DFT results

Formula & Space group & Case & Method & Remark & V/N [Å^3/atom] & lab value \\
\hline
Sc2GeSiO7 & Cm & - & SevenNet-l3i5 (machine-learned potential) & - & 12.3 & - \\
ZrNbO4 & P2_1/m & at 6 GPa & MACE-MPA-0 (machine-learned potential) & - & 11.0 & - \\
InGaAlAs3 & P3m1 & - & GGA-PBE & - & 25.6 & - \\
Sn2NbTiO6 & I4mm & +1.5% biaxial strain in the (001) plane & GGA-PBEsol & - & 13.0 & - \\
GaAlO3 & Pm-3m & - & revTPSS & - & 9.6 & - \\
Sc2Se2Te & R3m & - & MACE-MPA-0+D3(BJ) (machine-learned potential) & - & 24.3 & - \\
BaSi6N8 & Imm2 & -0.5% biaxial strain in the (100) plane & MACE-MPA-0 (machine-learned potential) & - & 12.2 & - \\
ZnSiN2 & P3m1 & +0.75% biaxial strain in the (0001) plane & PET-OMat-S (machine-learned potential) & - & 10.9 & - \\
HfZrSi2O8 & I-4m2 & at 3 GPa & r²SCAN & - & 10.7 & - \\
NiAs-type PtBi & - & at 4.5 GPa & GGA-PBEsol & - & 21.9 & PtBi (P63/mmc) at ambient pressure: volume = 22.13 Å³/atom (diffraction) \\
Ti6InSb & P-6m2 & at 7.5 GPa & r²SCAN & - & 16.9 & - \\
β-Tl & - & - & r²SCAN+rVV10 & - & 29.3 & volume = 29.25 Å³/atom (diffraction) \\
ordered Ge1.5Si1.5N4 & R-3m & +0.5% biaxial strain in the (0001) plane & GGA-PBE & - & 9.4 & - \\
Pb3ZrTi2O9 & P4mm & - & r²SCAN & doubtful: it relaxed to a cell whose proportions differ from the given one's by over 8% & 13.5 & - \\
ordered Hf0.75Ti0.25O2 & P2/m & at 3 GPa & LAK & - & 12.0 & - \\
GeTiO4 & P312 & - & SevenNet-l3i5 (machine-learned potential) & - & 22.3 & - \\
TaVC2 & P-6 & - & GGA-PBEsol & - & 10.5 & - \\
HfAgTeSe & R3m & at 8 GPa & PET-MAD-S 1.6 (machine-learned potential) & - & 21.5 & - \\
NbNiSi & F-43m & - & GGA-PBEsol & - & 14.8 & - \\
orthorhombic TiNiSi & Pnma & +2% biaxial strain in the (001) plane & CHGNet 0.3.0 (machine-learned potential) & - & 13.4 & unstrained TiNiSi (Pnma): volume = 13.19 Å³/atom (diffraction) \\
delta-HfN & - & - & SCAN & - & 11.4 & volume = 11.53 Å³/atom (diffraction) \\
Cs2SnBr4Cl2 & I4/mmm & - & GGA-PBEsol & - & 33.8 & - \\
InSbSe2Te & R3m & +2% biaxial strain in the (0001) plane & PBE+D3(BJ) & - & 27.9 & - \\
ordered Sn0.5Ge0.5 & P6_3mc & - & PET-OMAD-S (machine-learned potential) & - & 28.5 & - \\